Simulation summary

[AMSET without the carriers' screening of phonons (r2SCAN's bands fitted to HSE06's, with spin-orbit coupling)] BiCuOSe (P4/nmm): μp at 300 K from AMSET = 19 cm² V⁻¹ s⁻¹, maximum p-type power factor at 300 K from AMSET = 13.4 μW/(cm K²), Seebeck coefficient calculated with AMSET at 300 K and a hole concentration of 10¹⁹ cm⁻³ = 402 uV/K, figure of merit zT at 300 K and optimal hole doping, using an assumed value of κl = 0.33, hole mobility μh at 300 K along the second-highest-mobility axis (AMSET) = 24 cm² V⁻¹ s⁻¹, polar optical phonon scattering rate of holes in the pure crystal at 300 K = 120.4 per ps; vs lab value: hole mobility = 22 cm²/(V s) (polycrystal, 1.1e+18 carriers per cm³, 295 K, Hall mobility)
[DFT-r2SCAN] RaTcO3 (Pm-3m): net magnetic moment μ = 0.00 Bohr magnetons per atom
[Meep, on r2SCAN+rVV10] PaOs3B (Pm-3m): wire-grid PER at 365 nm = 51.9 dB, 365 nm transmittance as a wire-grid polarizer = 55 %
[GW (G0W0@r2SCAN)] WO2 (P6_3/mmc), start: r²SCAN: computed band gap = 1.79 eV
[AMSET without the carriers' screening of phonons (r2SCAN's bands fitted to HSE06's, with spin-orbit coupling)] LaOSe (Cmce), temperature: 900, bands: hse06, carriers: electrons, doping: 19: inverse electron lifetime due to polar phonons in the impurity-free crystal at 900 K = 532.8 per ps, S (AMSET, ne = 10¹⁹ cm⁻³, T = 900 K) = -594 uV/K
[DFT-r2SCAN] Co2AlB2 (I4/mmm): net magnetic moment μ = 0.00 Bohr magnetons per atom
[r2SCAN, for one domain at 0 K] SiO2 (P6_1): abs(d33) = 0.8 pC/N
[DFT-r2SCAN] Ba4O3 (R-3m): London magnetic penetration depth of the defect-free crystal (r2SCAN plus any SOC correction) = 98 nm, clean-limit coherence length (r2SCAN, with any SOC correction) = 3207 nm, λ⟨ω²⟩ (r2SCAN, with any SOC correction) = 129 meV², α²F-weighted log-average phonon energy from r2SCAN, including any correction for SOC = 8.8 meV
[DFT-r2SCAN] Pd5AgHg2 (P4/mmm): bulk modulus B0 = 143 GPa
[DFT-HSE06] ScNb3O6 (R32) (remark: without LO-TO splitting): top zone-centre optical mode = 677 cm-1
[DFT-HSE06] Sm2O2Te (I4/mmm) (remark: without spin-orbit coupling): HSE06 Fermi surface complexity factor for electrons = 3, effective mass m* of electrons along the axis of smallest mass from the HSE06 hybrid functional = 1.66 m0, smallest HSE06 direct gap between the first and second conduction bands near the band edge = 1.41 eV, assured n-type complexity factor calculated with the HSE06 hybrid functional = 3, assured electron DOS mass mde calculated with the HSE06 hybrid functional = 5.15 m0, smallest HSE06 direct gap between the first and second conduction bands near the band edge (up to 5 eV) = 1.41 eV
[DFT-r2SCAN] CrTe (P6_3/mmc): ΔHf = -0.37 eV atom⁻¹
[r2SCANh] CaHgO2 (R-3m): computed minimum direct band gap = 4.08 eV, computed Eg (with SOC) = 3.59 eV, density ρ = 6.59 g/cm3, E_hull (compound itself excluded from the hull) = -111 meV atom⁻¹
[DFT-r2SCAN] Ti3InN (Pm-3m): site magnetic moment (max.) = 0.38 Bohr magnetons, μ0M = 0.00 T, abs(P(EF)) = 0.00 %, min(E_non-FM) − EFM = -14 meV per magnetic atom
[DFT-HSE06] Ca2Mg2(CN2)N2 (R-3m): computed minimum direct band gap = 4.23 eV, density ρ = 2.68 g/cm3, E_hull (compound itself excluded from the hull) = 12 meV atom⁻¹
[r2SCAN with the coupling to phonons] SiB4As3 (P-43m): linear specific heat coefficient at the r2SCAN level = 5.38 mJ/(mol K²)
[r2SCAN+rVV10] In2Ga2SnTe4 (C2): density ρ = 5.55 g/cm3, E_hull (compound itself excluded from the hull) = 38 meV atom⁻¹, cohesive energy Ec = 3.10 eV atom⁻¹
[r2SCAN, quasi-harmonic to first order] BaEuF4 (P21/m): r2SCAN-calculated average linear thermal expansivity at T = 300 K = 24.4 10⁻⁶/K, thermodynamic Gruneisen parameter γth at T = 300 K from the r2SCAN meta-GGA = 1.92, constant-volume thermal pressure coefficient at 300 K from the r2SCAN functional = 4.50 MPa/K
[r2SCAN+U] Cs2InHfV3O12 (P2_13), temperature: 300: lattice thermal conductivity along the most conductive direction at 300 K (BTE, r2SCAN+U) = 1.07 W/(m·K), r2SCAN+U BTE mean phonon thermal conductivity at 300 K neglecting phonon-isotope scattering = 1.07 W/(m·K), relative weight of four-phonon processes in the scattering of heat-conducting phonons at 300 K (r2SCAN+U Boltzmann transport) = 21.1 %, Λ50 (r2SCAN+U phonon BTE, 300 K) = 35.3 nm, κL along a at 300 K (BTE, r2SCAN+U) = 1.07 W/(m·K), b-axis κL at 300 K from the phonon BTE with r2SCAN+U = 1.07 W/(m·K)
[DFT-HSE06] LiTmMgS3 (Imm2) (remark: 4f levels left out): computed minimum direct band gap = 3.37 eV, computed Eg (with SOC) = 3.10 eV
[DFT-HSE06] Zr2CoCuSn2 (P-4m2): computed band gap = 0.44 eV
[r2SCAN+U] NiTi2O5 (Cmcm) (remark: without scattering by spins): κL along a at 300 K (BTE, r2SCAN+U) = 9.38 W/(m·K), b-axis κL at 300 K from the phonon BTE with r2SCAN+U = 8.64 W/(m·K), κph ∥ c (300 K, BTE, r2SCAN with Hubbard U) = 8.69 W/(m·K), lattice thermal conductivity along the most conductive direction at 300 K (BTE, r2SCAN+U) = 9.38 W/(m·K), r2SCAN+U BTE mean phonon thermal conductivity at 300 K neglecting phonon-isotope scattering = 8.94 W/(m·K)
[DFT-PBEsol] ThMoTcGe2 (I-4m2): density ρ = 10.24 g/cm3, E_hull (compound itself excluded from the hull) = 135 meV atom⁻¹, D(EF) = 1.22 per eV per atom
[DFT-PBEsol] SiB6 (R-3m): density ρ = 2.40 g/cm3, E_hull (compound itself excluded from the hull) = 88 meV atom⁻¹, D(EF) = 0.31 per eV per atom; vs lab value: SiB6 (Pnnm): density = 2.43 g/cm³ (ceramic, sintered)
[r2SCAN+rVV10] Ba4PtTe (R-3m): net magnetic moment μ = 0.00 Bohr magnetons per atom
[QSGW] BaSn2O5 (Pbam): computed band gap = 5.03 eV
[DFT-r2SCAN] (100) Ge3P4 surface (Pnma): surface formation energy = 0.42 J/m2
[DFT-r2SCAN] Zn3Si2O7 (C2221): computed band gap = 3.57 eV
[DFT-r2SCAN] Ti5Ge3 (P63/mcm), spin-orbit: if heavy: 300 K resistivity of 8-nm-wide square nanowires from r2SCAN, corrected for spin-orbit interaction where applicable = 45.0 μΩ·cm
[HSEsol] CaLa2Se4 (I-42d) (remark: without LO-TO splitting): top zone-centre optical mode = 189 cm-1
[DFT-r2SCAN] Rh3PbGe2 (P6/mmm): net magnetic moment μ = 0.00 Bohr magnetons per atom
[r2SCAN+U] BaCo2MnO6 (R-3) (remark: the magnetic order is undecided): site magnetic moment (max.) = 2.66 Bohr magnetons, μ0M = 0.27 T, min(E_non-FM) − EFM = 0.0 meV per magnetic atom